{"formula": "AlN", "sg": "F-43m", "case": "-1% biaxial strain in the (111) plane", "xc": "vdW-DF-C09", "calculated smallest direct gap [eV]": 4.284, "experimental value": "AlN (F-43m): smallest direct gap 5.93 eV (film, spectroscopic ellipsometry)"}
{"formula": "hcp niobium", "xc": "GGA-PBE", "density of states within about 0.2 eV of the Fermi level [states/eV per atom]": 1.409}
{"formula": "trigonal Fe2Ni", "sg": "P-3m1, No. 164", "xc": "GGA-PBEsol", "density of states within about 0.2 eV of the Fermi level [states/eV per atom]": 1.026, "mean Fermi velocity [10⁵ m/s]": 2.866, "spin polarisation near the Fermi level [%]": -38.40, "largest spin moment on one atom [μB]": 2.444}
{"formula": "Rb2GeSe3", "sg": "C2/m", "case": "+3% biaxial strain in the (001) plane, other dimensions held", "xc": "GGA-PBEsol", "electron effective mass [m_e]": 1.01}
{"formula": "TiBiCo2O6", "sg": "R3", "xc": "PET-OMat-S (machine-learned potential)", "shear modulus (Hill average) [GPa]": 50.60, "Young's modulus (Hill average) [GPa]": 135.3, "elastic constant C11 [GPa]": 255.0, "elastic constant C12 [GPa]": 126.2, "elastic constant C13 [GPa]": 91.06, "elastic constant C33 [GPa]": 166.0}
{"formula": "Al3P2As", "sg": "Imm2", "case": "+1.6% biaxial strain in the (001) plane", "xc": "PET-MAD-S 1.6 (machine-learned potential)", "volume [Å³/atom]": 21.6}
{"formula": "MoSeTe", "sg": "P-6m2", "xc": "rVV10", "volume [Å³/atom]": 23.8}
{"formula": "rhombohedral I2KNa", "sg": "R-3m, No. 166", "case": "-1.5% biaxial strain in the (0001) plane", "xc": "r²SCAN", "volume [Å³/atom]": 38.2}
{"formula": "trigonal CCr4NSn2", "sg": "P-3m1, No. 164", "xc": "GGA-PBE", "density of states within about 0.2 eV of the Fermi level [states/eV per atom]": 0.812, "spin polarisation near the Fermi level [%]": -15.97, "largest spin moment on one atom [μB]": 0.938}
{"formula": "trigonal As3Ga4P", "sg": "P3m1, No. 156", "case": "at 6 GPa", "xc": "TASK", "hole mass (harmonic mean over directions) [m_e]": 0.230}
{"formula": "cubic BCo2Ni4W6", "sg": "Fd-3m, No. 227", "xc": "GGA-PBE", "formation energy [eV/atom]": -0.08}
{"formula": "monoclinic Al2GaInN4", "sg": "Pm, No. 6", "case": "-0.75% uniaxial strain along [100]", "xc": "GGA-PBEsol", "lowest optical phonon at the zone centre (negative if imaginary) [cm⁻¹]": 113.9, "mean electronic relative permittivity": 5.608, "long-wavelength refractive index (mean over directions)": 2.368}
{"formula": "tetragonal MgO2Sn", "sg": "P4mm, No. 99", "xc": "PBE+D3(BJ)", "volume [Å³/atom]": 17.1}
{"formula": "hexagonal iridium", "sg": "P63/mmc, No. 194", "xc": "r²SCAN", "density of states within about 0.2 eV of the Fermi level [states/eV per atom]": 0.954, "energy relative to the fcc structure [meV/atom]": 26.86}
{"formula": "orthorhombic Co2LiNaO4", "sg": "Pmm2, No. 25", "case": "-0.8% uniaxial strain along [001]", "xc": "PET-OMAD-S (machine-learned potential)", "energy relative to the unstrained cell [meV/atom]": 0.116, "uniaxial stress, positive in tension [GPa]": -0.452}
{"formula": "trigonal Se3Te5V2W2", "sg": "P3m1, No. 156", "case": "no spin", "xc": "GGA-PBEsol", "remark": "doubtful: it includes the strain energy of another functional's geometry", "energy relative to the ferromagnetic start [meV per V atom]": 42.94}
{"formula": "1T-hafnium disulfide", "sg": "P-3m1, No. 164", "xc": "PBE+D3(BJ)", "elastic constant C33 [GPa]": 44.37, "elastic constant C44 [GPa]": 12.28, "Poisson's ratio (Hill average)": 0.211}
{"formula": "rhombohedral GeLi8O6", "sg": "R-3, No. 148", "xc": "rigid-ion Morse (force field)", "volume [Å³/atom]": 8.3, "experimental value": "GeLi8O6 (P63cm): volume 9.37 Å³/atom (diffraction)"}
{"formula": "orthorhombic CoFe3", "sg": "Cmmm, No. 65", "case": "-1.5% uniaxial strain along [001]", "xc": "LDA", "longest distance from Co to its first shell of neighbours [Å]": 2.389, "mean transverse strain [%]": 0.428}
{"formula": "rhombohedral Al4NiPt3", "sg": "R3, No. 146", "case": "-1.2% biaxial strain in the (0001) plane", "xc": "MACE-MPA-0 (machine-learned potential)", "volume [Å³/atom]": 14.0}
{"formula": "monoclinic CdO4SnZn2", "sg": "Pm, No. 6", "xc": "GGA-PBEsol", "electron effective mass [m_e]": 0.48}
{"formula": "HfTiW2N4O4", "sg": "Cm", "case": "on the lattice of HfZrW2N4O4", "xc": "GGA-PBEsol", "mean distance to the nearest neighbour [Å]": 1.918, "mean distance from the Ti site to its 6 nearest neighbours [Å]": 2.133}
{"formula": "rhombohedral antimony", "case": "-2% biaxial strain in the (0001) plane", "xc": "PBE+D3(BJ)", "mean Fermi velocity [10⁵ m/s]": 6.257, "energy relative to the unstrained cell [meV/atom]": 7.002, "mean in-plane stress, positive in tension [GPa]": -1.553}
{"formula": "trigonal tin dioxide", "sg": "P3221, No. 154", "xc": "PBE+D3(BJ)", "calculated smallest direct gap [eV]": 1.948, "experimental value": "SnO2 (tetragonal, P42/mnm): band gap 3.6 eV"}
{"formula": "NaMgAs", "sg": "P4/nmm", "case": "-1.2% biaxial strain in the (001) plane", "xc": "PBE+D3(BJ)", "volume [Å³/atom]": 21.9, "experimental value": "unstrained NaMgAs (P4/nmm): volume 23.18 Å³/atom (diffraction)"}
{"formula": "monoclinic Ge2Sc2Te5", "sg": "Cm, No. 8", "xc": "SevenNet-0 (machine-learned potential)", "shear modulus (Hill average) [GPa]": 18.30, "Young's modulus (Hill average) [GPa]": 46.79, "Poisson's ratio (Hill average)": 0.278, "longitudinal speed of sound in a polycrystal [km/s]": 3.316, "transverse speed of sound in a polycrystal [km/s]": 1.838, "elastic Debye temperature [K]": 196.8}
{"formula": "triclinic GeIn8O16Si", "sg": "P-1, No. 2", "case": "at 6 GPa", "xc": "GGA-PBEsol", "remark": "doubtful", "hole mass (harmonic mean over directions) [m_e]": 4.966}
{"formula": "L12 PtNi3", "sg": "Pm-3m", "case": "on the lattice of MnNi3", "xc": "GGA-PBE", "magnetic moment [μB/atom]": 0.55, "experimental value": "unstrained PtNi3 (Cu3Au type (L1_2), ordered, Pm-3m): saturation moment per atom 0.38 μB (annealed, ordered; extrapolated to 0 K)"}
{"formula": "AuSb4", "sg": "C2/c", "xc": "PET-OMAD-S (machine-learned potential)", "remark": "without LO-TO splitting", "highest zone-center phonon [cm-1]": 141}
{"formula": "CeTe3", "case": "sheet, +2% biaxial strain in its plane", "xc": "r²SCAN+rVV10", "work function [eV]": 5.11}
{"formula": "orthorhombic MgO2Zn", "sg": "Pmc21, No. 26", "xc": "GGA-PBE", "volume [Å³/atom]": 12.3}
{"formula": "Al3As2Sb", "sg": "P3m1", "case": "-1.5% uniaxial strain along [0001]", "xc": "GGA-PBEsol", "lowest optical phonon at the zone centre (negative if imaginary) [cm⁻¹]": 48.76}